First-principles data

| formula | symmetry | system | method | remark | result | observed |
|---|---|---|---|---|---|---|
| rutile GeO2 | P42/mnm | - | PBE | - | calculated energy band gap 1.1 eV | band gap 4.68 eV (rutile, 10 K, optical absorption) |
| antifluorite sodium sulfide | Fm-3m | - | r²SCAN | - | calculated smallest direct gap 3.139 eV | - |
| A15 V3Pt | - | - | LAK | doubtful: it includes the strain energy of another functional's geometry | formation energy from the elements -0.5 eV per atom | - |
| PdRh3 | Pm-3m | - | PBEsol | - | mean density of states in a window of roughly ±0.4 eV centred on E_F 1.649 states/eV per atom; Voigt–Reuss–Hill shear modulus 129.0 GPa; E_Hill 334.0 GPa; highest Gamma-point phonon wavenumber of the calculated cell 237.0 cm⁻¹; enthalpy of mixing ΔH_mix with respect to pure Fm-3m palladium and Fm-3m rhodium 93.97 meV/atom; VRH Poisson's ratio 0.294 | - |
| K2PdC2 | P-3m1 | - | PET-OMAD-S (machine-learned potential) | - | V/N 23 Å3/atom | - |
| D022 tantalum trialuminide | - | ε_biax = -2.4% in the (110) plane | EAM (force field) | without LO-TO splitting | highest optical phonon frequency at Γ 314 cm⁻¹ | - |
| MgInAlO4 | R3m | - | PBEsol | - | K_0 167 GPa | - |
| lonsdaleite silicon | - | - | WC | - | orientationally averaged effective hole mass (harmonic average) 0.263 m_e | Si (phase not stated): hole mass 0.16 m_e (smallest effective mass) |
| cubic potassium tantalate | - | external pressure of 15 GPa | PBEsol | - | unit-cell edge length a 3.906 Å; mass density 7.468 g/cc; mean NN distance 2.115 Å; shortest Ta–neighbor distance in the first coordination shell 1.953 Å; longest Ta–neighbour distance in the first coordination sphere 1.953 Å; volumetric strain -6.180 % | KTaO3 (cubic perovskite, Pm-3m) at ambient pressure: density 7.022 g/cm³ (calculated from crystal structure); KTaO3 (perovskite, Pm-3m) at ambient pressure: a = 3.989 Å (cubic or pseudocubic cell) |
| wurtzite cadmium sulfide | - | - | PBEsol on HSE06 bands + spin-orbit coupling | - | isotropically averaged electron mobility μ_e at 300 K 382.0 cm²/(V s); μ_e in the basal plane at 300 K 389.7 cm²/(V s); electron mobility parallel to c at 300 K 366.5 cm²/(V s); direction-averaged hole drift mobility at 300 K 25.04 cm²/(V s); hole mobility perpendicular to the c axis at 300 K 27.63 cm²/(V s); out-of-plane (c-axis) hole mobility at 300 K 19.87 cm²/(V s) | electron mobility 0.035 m²/(V s), electron mobility 265 cm²/(V s) (in the basal plane, 295 K, drift mobility, time of flight), electron mobility 340 cm²/(V s) (wurtzite), hole mobility 50 cm²/(V s) (wurtzite, 300 K), hole mobility 15 cm²/(V s) (in the basal plane, 295 K, drift mobility, time of flight), hole mobility 0.005 m²/(V s) (300 K, pure) |
| ScAlN2 | P-4m2 | - | PET-MAD-S 1.6 (machine-learned potential) | - | formation energy from the elements -1.7 eV per atom | - |
| MoWC | Pmn21 | - | r²SCAN | - | frequency of the lowest Γ-point optical mode (negative values denote imaginary frequencies) 119.2 cm⁻¹ | - |
| anti-La2O3-type Mg3Sb2 | - | uniaxial [11-20] strain of -0.5% | PBEsol | - | V/N 26 Å3/atom | unstrained Mg3Sb2 (P-3m1): volume 26.18 Å³/atom (diffraction) |
| ScAuGe | P63mc | ε_biax = +0.5% in the (0001) plane | PBEsol | doubtful | mean density of states in a window of roughly ±0.2 eV centred on E_F 0.186 states/eV per atom | - |
| BaBe2N2 | I4/mcm | - | PBEsol | - | mass density 4.628 g/cc; mean NN distance 1.900 Å; unit-cell edge length a 5.642 Å; lattice parameter c 8.267 Å; mean Ba-site bond distance (CN = 16) 2.990 Å | a = 5.665, c = 8.394 Å (powder, Rietveld refinement) |
| α-calcium | - | external pressure of 0.5 GPa | PET-MAD-S 1.6 (machine-learned potential) | - | V/N 42 Å3/atom | Ca (Fm-3m) at ambient pressure: volume 43.63 Å³/atom (299 K, diffraction) |